According to rev-vdW-DF2, orthorhombic Ag9Zn (Pmmm, #47) has a calculated energy band gap of 0.0 eV.
At the PBEsol+DMFT level, tetragonal AuNiSn4 (P4/mmm, #123) shows a largest long-lived d-shell local moment in the paramagnetic state of 0.039 Bohr magnetons, a max. d-shell μ_inst of 0.953 Bohr magnetons and a QP mass enhancement of 1.073.
According to HSE06@PBE, rhombohedral double perovskite Ba2BiO6Ta (at 9 GPa) has a calculated direct gap E_g,dir of 3.464 eV. Experimentally, Ba2BiO6Ta (R-3) has a band gap of 3.2 eV (film, 40 nm, optical absorption).
At the r²SCAN level, BeHg3S4 (P-43m) (at 2 GPa) shows a conduction-band effective mass of 0.12 m_0.
At the GW (G0W0 from r²SCAN) level, rhombohedral AgF6InLi2 (R3, #146) (on the lattice of NaLi2InF6) shows a calculated energy band gap of 5.3 eV.
According to PBEsol+DMFT, orthorhombic MoS8WZr2 (Pmm2, #25) has a largest long-lived d-shell local moment in the paramagnetic state of 0.298 Bohr magnetons, a max. d-shell μ_inst of 1.771 Bohr magnetons and a QP mass enhancement of 1.077.
According to PBEsol, MgAu2In (Fm-3m) has a density of electronic states g(E) within roughly 0.2 eV on either side of the Fermi level of 0.264 states/eV per atom, an average v_F of 13.40 10⁵ m/s, a Voigt–Reuss–Hill shear modulus of 18.71 GPa, a Hill Young's modulus E_H of 52.91 GPa, an elastic stiffness coefficient c11 of 108.6 GPa and an elastic stiffness coefficient c12 of 99.68 GPa.
According to TASK, tetragonal CGe2Sn3 (P-4m2, #115) (+1.5% uniaxial strain along [001], other dimensions held) has a density of electronic states g(E) within roughly 0.4 eV on either side of the Fermi level of 0.094 states/eV per atom.
According to PET-OMAD-S+D3(BJ) (machine-learned potential), MgZn3Se3Te (P3m1) has an incompressibility of 58 GPa.
At the SevenNet-l3i5 (machine-learned potential) level, trigonal AlBaIrO6 (P-31m, #162) shows a cell volume per atom of 15 Å^3/atom.
At the LDA (VWN) level, hexagonal GaHfPd (P-62m, #189) (remark: doubtful) shows a density of electronic states g(E) within roughly 0.2 eV on either side of the Fermi level of 0.365 states/eV per atom.
At the MACE-MPA-0 (machine-learned potential) level, tetragonal Au2Br5K3 (I4/mmm, #139) shows a formation energy per atom of -1.0 eV atom⁻¹.
According to r²SCAN, tetragonal Ag3CuS2 (I41/a, #88) (+1.6% biaxial strain in the (001) plane) has an out-of-plane strain normal to (001) of -1.513 %.
According to TASK, wurtzite TeZn (-2.4% biaxial strain in the (10-10) plane, other dimensions held) has a reciprocal of the direction-averaged inverse hole effective mass of 0.355 m_0. In experiments on unstrained TeZn (zincblende, F-43m), the hole mass is 0.65 m_e (300 K).
According to PET-OMAD-S (machine-learned potential), orthorhombic O2Te (Fdd2, #43) has a cell volume per atom of 15 Å^3/atom. Measurements on O2Te (P41212) find a volume of 14.66 Å³/atom (diffraction).
According to mBJ, rock-salt OZn (Fm-3m, #225) (remark: doubtful) has a reciprocal of the direction-averaged inverse hole effective mass of 0.943 m_0. In experiments on OZn (wurtzite, P63mc), the hole mass is 0.59 m_e.